Computed values

Q: What does r²SCAN give for Lu3O8 in P-62m?
A: The lowest optical phonon at the zone centre (negative if imaginary) is -480.7 cm⁻¹.

Task: estimate the GGA-PBEsol result for GaHgSbSe in R3m.
Answer: lowest optical phonon at the zone centre (negative if imaginary) 28.53 cm⁻¹

Task: estimate the r²SCAN result for Hg3Mg3Se4Te2 in P3m1.
Answer: lowest optical phonon at the zone centre (negative if imaginary) 13.71 cm⁻¹

Task: estimate the GGA-PBEsol result for Al5Cu2Ni2Pt in P4mm.
Answer: lowest optical phonon at the zone centre (negative if imaginary) 63.17 cm⁻¹

Task: estimate the rVV10 result for CH3N3O2S in P-1 (at 0.5 GPa).
Answer: lowest optical phonon at the zone centre (negative if imaginary) 53.11 cm⁻¹

Task: estimate the PET-OMat-S (machine-learned potential) result for NiAu6Co2 in Fmmm.
Answer: lowest optical phonon at the zone centre (negative if imaginary) 59.90 cm⁻¹

Q: What does PET-OMat-S (machine-learned potential) give for TiNi2In in P4/mmm?
A: The lowest optical phonon at the zone centre (negative if imaginary) is 106.5 cm⁻¹.

Task: estimate the GGA-PBEsol result for Na2ZnSnCl6 in R3.
Answer: lowest optical phonon at the zone centre (negative if imaginary) 71.11 cm⁻¹

Task: estimate the PET-OMat-S (machine-learned potential) result for Ru3W in Imm2.
Answer: lowest optical phonon at the zone centre (negative if imaginary) 101.3 cm⁻¹

Task: estimate the PET-OMat-S (machine-learned potential) result for YCrNi6 in P4/mmm.
Answer: lowest optical phonon at the zone centre (negative if imaginary) 99.26 cm⁻¹

Q: What does GGA-PBEsol give for PbSiO3 (lead metasilicate) in P2/c?
A: The lowest optical phonon at the zone centre (negative if imaginary) is 24.82 cm⁻¹, the mean electronic relative permittivity is 3.976 and the long-wavelength refractive index (mean over directions) is 1.994.
Measurements on it find a refractive index of 1.961 (at 589 nm, middle principal value).

Q: What does MACE-MPA-0 (machine-learned potential) give for La2Si2O7 in Fd-3m?
A: The lowest optical phonon at the zone centre (negative if imaginary) is 51.41 cm⁻¹.

Task: estimate the GGA-PBEsol result for WMn2GaB4 in Pmmm.
Answer: lowest optical phonon at the zone centre (negative if imaginary) 95.45 cm⁻¹

Task: estimate the GGA-PBEsol result for ordered NaBa0.5Sr0.25Ca0.25Bi in C2/m.
Answer: lowest optical phonon at the zone centre (negative if imaginary) 17.11 cm⁻¹

Q: What does GGA-PBEsol give for BiCuO2 in P2_1/m (-2.25% (001) biaxial strain)?
A: The lowest optical phonon at the zone centre (negative if imaginary) is 68.56 cm⁻¹.

Q: What does MACE-MPA-0 (machine-learned potential) give for Y6O6TeS2 in P-31m?
A: The lowest optical phonon at the zone centre (negative if imaginary) is 94.56 cm⁻¹.

Q: What does DFT-LDA give for COS (carbonyl sulfide) in R3m (at 3 GPa)?
A: The lowest optical phonon at the zone centre (negative if imaginary) is 162.7 cm⁻¹.

Task: estimate the r²SCAN result for Zn3BeS3Se in Cm.
Answer: lowest optical phonon at the zone centre (negative if imaginary) 67.37 cm⁻¹

Q: What does GGA-PBEsol give for TiBa6O8 in Fm-3m?
A: The lowest optical phonon at the zone centre (negative if imaginary) is 11.80 cm⁻¹.

Task: estimate the PET-OMat-S (machine-learned potential) result for MgAgSc2 in Cmcm.
Answer: lowest optical phonon at the zone centre (negative if imaginary) 47.91 cm⁻¹

Task: estimate the WC result for InZnAsSe in R3m.
Answer: lowest optical phonon at the zone centre (negative if imaginary) 44.34 cm⁻¹

Task: estimate the HSE12 result for CdSbTe2Cl in C2/m.
Answer: lowest optical phonon at the zone centre (negative if imaginary) 27.82 cm⁻¹

Q: What does SevenNet-l3i5 (machine-learned potential) give for Pd2GeSi in Pmma?
A: The lowest optical phonon at the zone centre (negative if imaginary) is -37.88 cm⁻¹.

Task: estimate the DFT-LDA result for Ga2Ni4FeMn in P4/mmm.
Answer: lowest optical phonon at the zone centre (negative if imaginary) 149.7 cm⁻¹